Computed values

- tetragonal AuBi2 [I4/mmm]: r²SCAN+rVV10 ΔEf 0.2 eV atom⁻¹
- monoclinic Sc5SnTe5 [C2/m]: r²SCAN+rVV10 ΔEf -1.3 eV atom⁻¹
- trigonal Li3GdS3 [P-31m]: r2SCAN ΔEf -1.8 eV atom⁻¹
- monoclinic AgGaSeS [Cc]: HSE06 ΔEf -0.6 eV atom⁻¹
- hexagonal Zr35Al [P-6m2], spin-restricted: r2SCAN ΔEf 0.0 eV atom⁻¹
- monoclinic BaV10O17 [C2/c]: r²SCAN+U ΔEf -2.6 eV atom⁻¹
- L21 Ni2TiGa: r2SCAN ΔEf -0.6 eV atom⁻¹ [observed: formation enthalpy -170 kJ/mol (give or take 0.023, by high-temperature direct reaction calorimetry)]
- monoclinic ordered In0.4375Ga1.5625O3 [Cm], spin-restricted: B3LYP ΔEf -1.8 eV atom⁻¹
- triclinic Co8GaB15O32 [P1]: r²SCAN+U ΔEf -2.2 eV atom⁻¹
- CuAu-ordered copper gallium ditelluride: HSE06 ΔEf -0.4 eV atom⁻¹ [observed: CuGaTe2 (I-42d): formation enthalpy -168.2 kJ/mol, or -0.4358 eV/atom]
- monoclinic YNi2B2 [C2/c]: r2SCAN ΔEf -0.6 eV atom⁻¹
- monoclinic W23OsRh48 [Pm]: r2SCAN ΔEf -0.3 eV atom⁻¹
- monoclinic Cu2ZnSiTe2S2 [C2]: r2SCAN ΔEf -0.4 eV atom⁻¹
- tetragonal Ag6GeO4(SO4) [I41/amd]: HSE06 ΔEf -0.8 eV atom⁻¹
- theta-tantalum(III) nitride [P-6m2]: PBEsol ΔEf -1.3 eV atom⁻¹ [observed: TaN (phase not stated): formation enthalpy -58.2 kcal/mol (298 K)]
- PbCd16Zn15Se32 [I-4m2]: HSE06 ΔEf -0.8 eV atom⁻¹
- hexagonal Pt2Zn3Sn2 [P63/mmc]: r2SCAN ΔEf -0.5 eV atom⁻¹
- monoclinic AuB26N27 [Cm]: r²SCAN+rVV10 ΔEf -1.2 eV atom⁻¹
- tetragonal PrAgAs2 [P4/nmm]: r²SCAN+rVV10 ΔEf -0.9 eV atom⁻¹
- cubic Sc3ZrN4 [Pm-3m]: r2SCAN ΔEf -2.2 eV atom⁻¹
- cubic La3In5O12 [Ia-3d], spin-restricted: HSE06 ΔEf -2.3 eV atom⁻¹
- orthorhombic ZrMnFe [Cmcm]: r2SCAN ΔEf -0.1 eV atom⁻¹
- orthorhombic ThTaGe2 [Pnma]: r²SCAN+rVV10 ΔEf -0.5 eV atom⁻¹
- Li24PbMn3Cl32 [I4/mmm]: r²SCAN+U ΔEf -1.9 eV atom⁻¹
- cubic ZrRh3B [Pm-3m]: r²SCAN+rVV10 ΔEf -0.8 eV atom⁻¹
- Sr2AgAuO4 [C2/m]: HSE06 ΔEf -1.5 eV atom⁻¹
- BaPd2Zn3 [Cmcm]: r2SCAN ΔEf -0.5 eV atom⁻¹
- hexagonal BaFe2Al9 [P6/mmm]: r2SCAN ΔEf -0.3 eV atom⁻¹
- Pt2Sc2O7 [Fd-3m]: HSE06 ΔEf -2.0 eV atom⁻¹
- hexagonal vanadium diboride: r2SCAN ΔEf -0.8 eV atom⁻¹ [observed: formation enthalpy -48.7 kcal/mol (298 K)]
- orthorhombic AgMg2InS4 [Pmn21]: r²SCAN+rVV10 ΔEf -1.1 eV atom⁻¹
- haydeeite (Cu3Mg(OH)6Cl2): r²SCAN+U+rVV10 ΔEf -1.3 eV atom⁻¹